NiPtGeSi (space group P4mm) by DFT-PBEsol => E<sub>f</sub> -0.41 eV/atom
TaTiN (space group Cmmm) by DFT-PBE => E<sub>f</sub> -1.07 eV/atom
SnW<sub>3</sub>S<sub>4</sub>Se<sub>4</sub> (space group Pmm2) by r2SCAN+rVV10 (remark: doubtful: it includes the strain energy of another functional's geometry) => E<sub>f</sub> -0.48 eV/atom
CaIrO3-type Ga<sub>2</sub>O<sub>3</sub> (space group Cmcm) by DFT-PBEsol => E<sub>f</sub> -1.71 eV/atom [measured: Ga2O3 (C2/m): formation enthalpy -1089 kJ/mol (298.15 K)]
Zr3TiS8, sheet by PET-OMat-S+D3(BJ) (machine-learned potential) => E<sub>f</sub> -1.49 eV/atom
WTa<sub>2</sub>N<sub>3</sub> (space group P-62m) by revPBE => E<sub>f</sub> -0.91 eV/atom
C15 Al<sub>2</sub>Y by MACE-MPA-0 (machine-learned potential) => E<sub>f</sub> -0.53 eV/atom [measured: formation enthalpy -160 kJ/mol, or -0.554 eV per atom (give or take 0.026, at 298 K, by high-temperature Calvet calorimetry)]
Y<sub>2</sub>MgO<sub>4</sub> (space group I4/mmm) by DFT (r2SCAN) => E<sub>f</sub> -3.46 eV/atom
SnZrCa<sub>2</sub>O<sub>6</sub> (space group Amm2) by SevenNet-l3i5 (machine-learned potential) => E<sub>f</sub> -2.62 eV/atom
Ag<sub>2</sub>Mo<sub>5</sub> (space group Fmmm) by DFT (r2SCAN) => E<sub>f</sub> 0.32 eV/atom
SnInAu<sub>4</sub> (space group R3) by DFT-PBEsol => E<sub>f</sub> -0.10 eV/atom
Co<sub>2</sub>Fe<sub>4</sub>Mn (space group Fmm2) by MACE-MPA-0 (machine-learned potential) => E<sub>f</sub> 0.02 eV/atom
V6NiSi (space group Pm-3) by PW91 (remark: doubtful: it includes the strain energy of another functional's geometry) => E<sub>f</sub> -0.28 eV/atom
AuTlS<sub>2</sub> (space group P6<sub>3</sub>/mmc) by DFT-PBEsol => E<sub>f</sub> -0.05 eV/atom
AlGa<sub>3</sub>In<sub>2</sub>As<sub>6</sub> (space group Cm) by PET-OMat-S (machine-learned potential) => E<sub>f</sub> -0.30 eV/atom
In<sub>2</sub>TeO (space group Ima2) by DFT (r2SCAN) => E<sub>f</sub> -0.67 eV/atom